Calculations on Au2BeSe3SiTe [P1, triclinic] with PBEsol yield a hole mass (harmonic mean over directions) of 0.249 m_e.
Calculations on Cu2GaY4Zn [R-3m, rhombohedral] with PBEsol yield a lowest optical phonon at the zone centre (negative if imaginary) of 68.69 cm⁻¹.
Calculations on C18H12N4 [P-1] with r²SCAN+D3(BJ) (remark: doubtful) yield a hole mass (harmonic mean over directions) of 0.788 m_e.
Calculations on bismuth niobate [C2/c, monoclinic] (-0.75% (010) biaxial strain) with HSE06 yield a calculated smallest direct gap of 3.864 eV, an energy relative to the unstrained cell of 1.577 meV/atom and a mean in-plane stress, positive in tension of -2.305 GPa. Measurements on unstrained BiNbO4 (P-1) find a band gap of 3.36 eV (powder, diffuse reflectance).
With PBEsol, we obtain for BiCl6MgRb [P312, trigonal] (remark: without LO-TO splitting) a top optical phonon of 285 cm-1.
With PBEsol, we obtain for AlAuF6 [R-3] (remark: doubtful: a missing or small moment may come from starting with too little spin, or none) a density of states within about 0.2 eV of the Fermi level of 1.243 states/eV per atom.
With LDA, we obtain for Li2SnF6 [P312] (remark: doubtful: it includes the strain energy of another functional's geometry) an energy of formation of -2.9 eV/atom.
Calculations on Ca2LuNi7P3 [I-4m2] (on the lattice of Ca2LuPt7P3) with PBEsol yield a mean distance to the nearest neighbour of 2.510 Å and a mean distance from the Ni site to its first shell of neighbours of 2.577 Å.
Calculations on CMgSc2Sn [P4/mmm, tetragonal] with MACE-MPA-0 (machine-learned potential) yield a lowest optical phonon at the zone centre (negative if imaginary) of 110.3 cm⁻¹.
Calculations on Ga2VZn [I-4m2, tetragonal] with r²SCAN yield an energy of formation of -0.1 eV/atom.
Calculations on InScSi2 [P-3m1, trigonal] with r²SCAN yield an energy of formation of -0.2 eV/atom.
Calculations on ordered Hf0.5Ti1.5Sn [P-3m1, trigonal] (43% unlike-species pairs, P-3m1 ordering) with optB88-vdW (remark: doubtful: it includes the strain energy of another functional's geometry) yield an energy of formation of -0.3 eV/atom.
With r²SCAN, we obtain for Co4PtTi5 [P4/mmm, tetragonal] (remark: doubtful) a net moment of 0.4 μB/atom.
With LDA, we obtain for Ca2ZnSn [Fm-3m] a reflectance at 589 nm of 52.50 %, a refractive index at 589 nm of 2.823, an extinction coefficient at 589 nm of 3.026, a refractive index at 193 nm of 0.711 and an extinction coefficient at 193 nm of 1.367.
Calculations on BeCa3N2O [P4/mmm, tetragonal] with HISS yield a volume of 14 Å³/atom.
Calculations on Co3Cu8 [C2/m, monoclinic] with SOGGA (remark: doubtful: it includes the strain energy of another functional's geometry) yield an energy of formation of 0.1 eV/atom.